Within rev-vdW-DF2, GaAl2As3 (gallium aluminum arsenide) (Pm) is found to have a calculated widest gap in the density of states around EF of 1.220 eV and a calculated energy of the lowest unoccupied state relative to the highest occupied state of 1.220 eV.

Within B3LYP, a Rh-on-Ga substitution (RhGa) in GaS (gallium sulfide) (R-3m) (site fraction 1/14) is found to have a calculated widest gap in the density of states around EF of 1.764 eV, a calculated energy of the lowest unoccupied state relative to the highest occupied state of 1.764 eV, a total spin magnetic moment of the cell of 2 Bohr magnetons and a max. atomic spin moment ms of 1.114 Bohr magnetons. In the lab, GaS (3-layer polytype, R-3m) shows a band gap of 2.55 eV (film, room-temperature photoluminescence).

A neutral Li interstitial in monazite-type CaSeO4 (P21/c) (24-atom cell) was studied in B3LYP (remark: doubtful), where its calculated widest gap in the density of states around EF equals 2.627 eV.

Within PET-OMat-S (machine-learned potential), the (001) surface of U2RuC2 (I4/mmm) (18.5 Å film) is found to have a γ_surf of 1.8 J/m^2.

grattarolaite (Fe3PO7) (R3m) was studied in GGA-PBEsol (remark: not the ground state), where its lattice parameter a equals 8.044 Å and its c-axis lattice parameter equals 6.923 Å. In the lab, it shows a = 8.006, c = 6.863 Å (rhombohedral, hexagonal setting, 300 K, powder X-ray diffraction).

Within TASK, the (110) face of La3Ni4Si2 (lanthanum nickel silicide) (C2/m) (14.9 Å thick layer) is found to have an electron work function of 2.9 eV.

Within PET-OMat-S (machine-learned potential), HfCo2BGe (I4mm) is found to have a V/N of 12 Å³ per atom.

Within TASK, Bi substituting for Ge in chalcopyrite CdGeP2 (I-42d) (1 in 10) is found to have a total spin magnetic moment of the cell of 1 Bohr magnetons and a max. atomic spin moment ms of 0.097 Bohr magnetons.

Within HSE06, Pb substituting for Ba in BaLa2ZnO5 (I4/mcm) (1 in 4) is found to have a ΔE_sub of 4.1 eV.

Within r²SCAN+D3(BJ), RhPt2Zn intermetallic (R-3m) is found to have a net magnetization of 0.3 μB/atom.

Within r²SCAN, BaAg2SnTeS2Se (P1) is found to have a V/N of 28 Å³ per atom.

An Al-on-In substitution (AlIn) (site 4 of 4) in ScIn4N5 (scandium indium nitride) (Cm) (site fraction 1/12) was studied in HSE06, where its ΔE_sub equals -2.8 eV.

Y2VO5 (C2/c) was studied in WC (remark: doubtful), where its calculated widest gap in the density of states around EF equals 3.131 eV.

Within r²SCAN, Al substituting for Hg (site 1 of 5) in Mg2Hg5Te7 (Cm) (1 in 15) is found to have a lattice parameter a of 8.052 Å, a unit cell dimension b of 4.656 Å, a c-axis lattice parameter of 26.30 Å, an average nearest-neighbor distance at the 4-coordinate dopant site of 2.670 Å and a lattice volume change on a per-atom basis of 0.034 %.

Mg5Ag6Cd intermetallic (C2/m) was studied in SG4 (remark: doubtful), where its N(E) within ~0.4 eV of EF equals 0.267 states/eV per atom.

Within r²SCAN, a neutral Hf-site vacancy (VHf) (site 2 of 2) in YHf3N4 (yttrium hafnium nitride) (P63/mmc) (48-atom supercell) is found to have a mean outward relaxation of the nearest neighbours around the defect of 0.164 Å and a largest atomic shift in the host crystal of 0.200 Å.

Within DD-RSH-CAM, a Ba-on-La substitution (BaLa) in Na2LaO6I (R-3) (site fraction 1/7) is found to have a total spin magnetic moment of the cell of 1 Bohr magnetons and a max. atomic spin moment ms of 0.066 Bohr magnetons.

Within r²SCAN+rVV10+SOC, neutral antisite Mo on the Te sublattice (MoTe) (site 2 of 4) in W2TiMoTe8 (tungsten titanium molybdenum telluride) (P-6m2) (vs. pure elements, 36 atoms/cell) (remark: doubtful: it includes the strain energy of another functional's geometry) is found to have an energy of formation of 3.8 eV.

Ni6Pd2Sn3Sb (nickel palladium tin antimonide) (Pmm2) was studied in PET-OMat-S (machine-learned potential), where its V/N equals 16 Å³ per atom.

FeNb2S6 (Cm) was studied in rVV10 (remark: doubtful), where its me* equals 0.54 m_0.

Within r²SCAN, the (001) face of V2Rh3 intermetallic (Immm) (13.7 Å thick layer) is found to have a nearest-neighbor distance averaged over all atoms of 2.564 Å, a slab thickness between the outermost nuclei of 12.24 Å and a shortest interatomic distance of 2.546 Å.

Within SG4, Ca2Pt3PdSi4 (C222) is found to have a N(E) within ~0.4 eV of EF of 0.428 states/eV per atom.

Within HSE12, a Ga-on-Cd substitution (GaCd) (site 2 of 4) in Cd4Zn2S3Te3 (P3m1) (site fraction 1/12) (remark: doubtful) is found to have a total spin magnetic moment of the cell of 0.500 Bohr magnetons and a max. atomic spin moment ms of 0.163 Bohr magnetons.

Ni4Al intermetallic (Imma) was studied in EAM (force field) (remark: without LO-TO splitting), where its highest-frequency Γ mode without LO–TO splitting equals 348 cm^-1.